First-principles data

Compound; Symmetry; System; Functional; Remark; Result; measured
InB2P3; P-6m2; -; r2SCAN+D3(BJ); -; DOS within ~0.4 eV of EF 0.272 states/eV per atom; -
Mg3Cu2O4Cl2; No. 139; -; LDA; -; DOS within ~0.4 eV of EF 0.141 states/eV per atom; -
ordered Mg0.25Cd0.5Zn0.25S; No. 156; biaxial ε∥ = +1.5%, (0001) plane; GW (G₀W₀@PBE); -; computed minimum vertical band gap 2.632 eV; -
LaTaP2Cl2; No. 166; under 2 GPa pressure; PBEsol; -; cell volume per atom 21.4 Å³/atom; -
LuGaPAs; No. 25; biaxial ε∥ = -1.6%, (010) plane; r2SCAN; -; computed band gap 0.43 eV; -
ordered Ge0.25Si0.75; No. 12; -; r2SCAN; without LO-TO splitting; highest Γ-point phonon frequency 508 cm⁻¹; Ge0.25Si0.75 (diamond-type random alloy, Fd-3m): highest zone-centre phonon = 502 cm⁻¹ (film, 300 K, Raman scattering)
MgB2TiO6; No. 148; -; LDA; doubtful; directionally averaged hole effective mass (harmonic mean) 1.669 m0; -
SnO2; No. 198; -; LDA; doubtful; directionally averaged hole effective mass (harmonic mean) 8.902 m0; -
GeCO4; No. 5; -; r2SCAN; -; computed band gap 3.19 eV; -
thortveitite-type Cd2As2O7; C2/m; -; PBE0@PBE; -; computed minimum vertical band gap 4.382 eV; -
ordered Ga0.25Al0.75P0.5Sb0.5; No. 115; biaxial ε∥ = +2%, (001) plane; PBE; -; CBM effective mass 0.14 m0; -
Mn6AuGaC2; No. 123; -; r2SCAN; -; net spin moment 1.85 Bohr magnetons per atom; -
ordered Ga1.5Al0.5NAs; No. 115; -; PBEsol; -; formation energy -0.41 eV per atom; -
ordered Hf0.5Zr0.5O2; No. 7; -; PBEsol; -; computed minimum vertical band gap 4.208 eV; -
ordered ZrGe0.5Si0.5O4; No. 44; -; r2SCAN; -; CBM effective mass 0.55 m0; -
TiPtPd2Si4; No. 6; -; PBEsol; -; cell volume per atom 14.6 Å³/atom; -
RbAlO2; No. 227; biaxial ε∥ = +1.6%, (111) plane; PET-OMAD-S (machine-learned potential); -; cell volume per atom 16.7 Å³/atom; unstrained RbAlO2 (Fd-3m): volume = 15.47 Å³/atom (diffraction)
Ga6N5P; No. 8; -; PET-MAD-S 1.6 (machine-learned potential); -; formation energy -0.50 eV per atom; -
ordered Hg0.5Zn0.5S; No. 156; +1.6% [0001] uniaxial strain, lateral dimensions fixed; PBE; -; lowest q = 0 optical phonon frequency ν_opt (minus sign if imaginary) 40.90 cm⁻¹; -
TaAsCl; No. 187; -; r2SCAN; doubtful: it includes the strain energy of another functional's geometry; formation energy -0.50 eV per atom; -
CdSnO2; No. 99; constrained to the PbSnO2 lattice; rev-vdW-DF2; without LO-TO splitting; highest Γ-point phonon frequency 490 cm⁻¹; -
AlB2; No. 191; -; PBEsol; -; "cell parameter a 3.001 Å; lattice parameter c 3.257 Å; ρ_calc 3.177 g cm⁻³; nearest-neighbor distance averaged over all atoms 1.948 Å; shortest Al–neighbor distance in the first coordination shell 2.378 Å; longest Al bond length in the first coordination shell 2.378 Å"; a = 3, c = 3.24 Å (hexagonal), density = 3.19 g/cm³ (hexagonal, X-ray)
InSe; -; two-dimensional structure, biaxial strain ε∥ = -0.75%; MS2; -; VBM depth below vacuum 6.22 eV; -
CoAgNi; No. 156; uniaxially strained by -0.75% along [0001]; vdW-DF; doubtful; cell volume per atom 14.1 Å³/atom; -